DFT results

HSEsol predicts that ordered Ga1.5Al0.5O3 (space group R3, rhombohedral) has a theoretical smallest direct gap of 4.858 eV. In experiments on Ga1.5Al0.5O3 (alloy, monoclinic beta, C2/m), the band gap is 5.15 eV (film, XPS energy loss onset).